Calculations on Cs₂CaCdP₂ (P4̄m2) with PBEsol yield a hole effective mass mh* harmonically averaged over directions of 0.906 m_e, an arithmetic mean of the Voigt and Reuss shear moduli of 15.79 GPa, a Young's modulus (Voigt–Reuss–Hill average) of 39.10 GPa, a C11 of 55.97 GPa and a C12 of 15.13 GPa. Calculations on RbTe (Pbam) with HISS+SOC yield a theoretical band-gap energy of 1.83 eV. With r2SCAN, we obtain for HfSnSe2Te2 (P-3m1) (remark: doubtful: it includes the strain energy of another functional's geometry) a ΔHf of -0.70 eV per atom. When Ni3V2O8 (Cmce) is measured, the ordered moment is 2.28 μB (single crystal, for Ni, 0.1 K, single-crystal neutron diffraction). Calculations on Ni3V2O8 (Cmce) with N12 yield a max. atomic spin moment ms of 1.438 μB. Calculations on SOF₂ (Pca2₁) with r2SCAN+D3(BJ) (remark: without LO-TO splitting) yield a highest phonon wavenumber at q = 0 (without LO–TO splitting) of 1285 cm-1. With rVV10, we obtain for GaB2N2As (P3m1) (on the lattice of GaB2N2P) a N(E) within ~0.4 eV of EF of 0.147 states/eV per atom. Calculations on MgZnO₂ (P4/nmm) (-2% (001) biaxial strain) with r2SCAN yield a volume per atom of 9.3 Å3/atom. Calculations on MoPd₃Zn₂ (P4/mmm) with GAM yield a theoretical band-gap energy of 0.00 eV. With PBEsol, we obtain for Sr2PbS3 (P-3m1) a bulk modulus K of 55 GPa. Calculations on TaPtAl2 (Cmmm) with r2SCAN yield a volume per atom of 15.5 Å3/atom. With HSE06, we obtain for SrMgAu2Si2 (P-3m1) a bulk modulus K of 78 GPa. With r2SCAN, we obtain for Al3NAs2 (I-4m2) (+1.5% biaxial strain in the (001) plane) an a-axis length of 3.782 angstrom, a c of 15.04 angstrom, a mass per unit volume of 3.780 g/cc, a mean nearest-neighbor separation of 2.225 angstrom, a shortest As–X distance (X in the first shell) of 2.399 angstrom and a maximum first-shell As–neighbour separation r_max of 2.405 angstrom. With HSE06, we obtain for KCuSe (P6̄m2) a theoretical minimum direct band gap of 1.342 eV. With HSE06, we obtain for Nb4Ni4SiGe3 (I4mm) (-0.75% uniaxial strain along [110]) a volume per atom of 13.9 Å3/atom. Calculations on Hg4BeS4Te (Imm2) with PBEsol (remark: without LO-TO splitting) yield a highest phonon wavenumber at q = 0 (without LO–TO splitting) of 457 cm-1. Calculations on TaGe₂ (Fddd) with r2SCAN yield a maximum first-shell Ge–neighbour separation r_max of 3.364 angstrom. Calculations on Pd₄CuAuSn₄ (C2/m) with MACE-MPA-0 (machine-learned potential) yield a transverse acoustic velocity vT in polycrystalline form of 1.281 km s⁻¹ and an elastic Debye temperature θD of 160.2 K. Calculations on Cu₂GeTe₃ (Imm2) (uniaxial [001] strain of -0.75%) with PET-OMat-S (machine-learned potential) (remark: without LO-TO splitting) yield a highest phonon wavenumber at q = 0 (without LO–TO splitting) of 208 cm-1. Calculations on Ag₃CuIn₂ (Pm) with r2SCAN yield an a-axis length of 3.111 angstrom, a lattice parameter b of 4.614 angstrom, a c of 7.641 angstrom, a mass per unit volume of 9.521 g/cc, a mean nearest-neighbor separation of 2.859 angstrom and a lattice parameter β (conventional cell) of 101.3 deg. With r2SCAN, we obtain for Mo₂WRu₃Ni₆ (C2/m) (-3.6% (001) biaxial strain) a N(E) within ~0.4 eV of EF of 0.804 states/eV per atom, a strain energy of 63.09 meV/atom and an average in-plane stress (tensile positive) of -24.15 GPa. With PBEsol+D3(BJ), we obtain for Ge₄SF₆ (R3) (remark: doubtful: it includes the strain energy of another functional's geometry) a ΔHf of -1.70 eV per atom. Calculations on Ni₂SnPbO₆ (R3) with rev-vdW-DF2+U yield a net magnetic moment μ of 0.40 Bohr magnetons per atom. With LDA, we obtain for BaSbO3 (P-1) (remark: doubtful: it includes the strain energy of another functional's geometry) a ΔHf of -2.44 eV per atom. Calculations on CaSc3N (Pm-3m) with PET-OMat-S (machine-learned potential) yield an arithmetic mean of the Voigt and Reuss shear moduli of 18.31 GPa, a Young's modulus (Voigt–Reuss–Hill average) of 50.33 GPa, a C11 of 75.55 GPa, a C12 of 62.39 GPa, a C44 of 35.23 GPa and a polycrystalline Poisson's ratio ν (Hill average) of 0.374.